Computed values

PET-OMat-S (machine-learned potential) predicts that ordered NaAlSi<sub>0.5</sub>Sn<sub>0.5</sub> (space group P4mm) has an atomic volume of 23.4 Å^3/atom.

MEAM (force field) predicts that Co5Pd3 (space group C2/m) (-1.5% uniaxial strain along [010]) has an atomic volume of 12.7 Å^3/atom.

DFT-PBEsol gives Al<sub>6</sub>N<sub>5</sub>Sb (space group P3m1) an atomic volume of 12.8 Å^3/atom.

PET-MAD-S 1.6 (machine-learned potential) predicts that LaZn<sub>3</sub>PAs<sub>2</sub> (space group P-6m2) has an atomic volume of 28.0 Å^3/atom.

SevenNet-0 (machine-learned potential) predicts that hexagonal La2O3 (space group P-3m1) has an atomic volume of 16.6 Å^3/atom. In the lab, La2O3 (Ia-3) shows a volume of 18.62 Å³/atom (diffraction).

MACE-MPA-0 (machine-learned potential) predicts that Mg<sub>2</sub>FeB<sub>6</sub> (space group C2/m) has an atomic volume of 8.8 Å^3/atom.

MACE-MPA-0 (machine-learned potential) predicts that cubic manganese(III) oxide (-0.75% uniaxial deformation along [001]) has an atomic volume of 11.2 Å^3/atom. When unstrained Mn2O3 (Ia-3) is measured, the volume is 10.48 Å³/atom (diffraction).

DFT-PBE predicts that tetragonal sodium niobate (space group P4/mbm) (+1% (110) biaxial strain) has an atomic volume of 12.4 Å^3/atom. Measurements on unstrained NaNbO3 (Pbcm) find a volume of 11.88 Å³/atom (diffraction).